DFT results

C12H12CdI2N6 (space group P-1) was studied in r²SCAN+rVV10, where its volume equals 11.8 Å^3/atom. Experimentally, it has a volume of 12.37 Å³/atom (296 K, diffraction).

Li2ThSnSe4 (space group P2/m) was studied in r²SCAN+rVV10, where its volume equals 24.6 Å^3/atom.

Within r²SCAN, Er2Fe12P7 (space group Pm) is found to have a volume of 12.7 Å^3/atom.

Within r²SCAN, La5Rh2In2 (space group Cmce) is found to have a volume of 29.6 Å^3/atom.

Within r²SCAN, Na3MnSc2S6 (space group C2/m) is found to have a volume of 19.6 Å^3/atom.

HgP2 (space group P-3m1) was studied in r²SCAN+rVV10, where its volume equals 22.9 Å^3/atom.

Within r²SCAN, V2AlN (space group P63/mmc) is found to have a volume of 11.7 Å^3/atom.

Within r²SCAN+U, CsPuHCl6 (space group P1) is found to have a volume of 33.5 Å^3/atom.

cubic cesium perchlorate was studied in r²SCAN, where its volume equals 20.5 Å^3/atom. As measured, it has a volume of 21.01 Å³/atom (diffraction).

La3Mg2Co (space group Cmmm) was studied in r²SCAN, where its volume equals 29.0 Å^3/atom.

Within r²SCAN, Na2In2B2P4O16(OH)2 (space group P21/c) is found to have a volume of 11.2 Å^3/atom. Experiment gives Na2In2B2P4O16(OH)2 (P21/c) a volume of 11.17 Å³/atom (diffraction).

SrZn2 (space group I41/amd) was studied in r²SCAN, where its volume equals 25.3 Å^3/atom. When SrZn2 (Imma) is measured, the volume is 24.28 Å³/atom (diffraction).

Within r²SCAN, Sr3In2Ge3O12 (space group Ia-3d) is found to have a volume of 13.4 Å^3/atom.

SrIr (space group P63/mmc) was studied in r²SCAN+rVV10, where its volume equals 32.9 Å^3/atom.

Mg2ZnGa9 (space group P4/mmm) was studied in r²SCAN, where its volume equals 17.5 Å^3/atom.

K2Hg2(SO3)Cl4 (space group P21/m) was studied in r²SCAN, where its volume equals 23.1 Å^3/atom.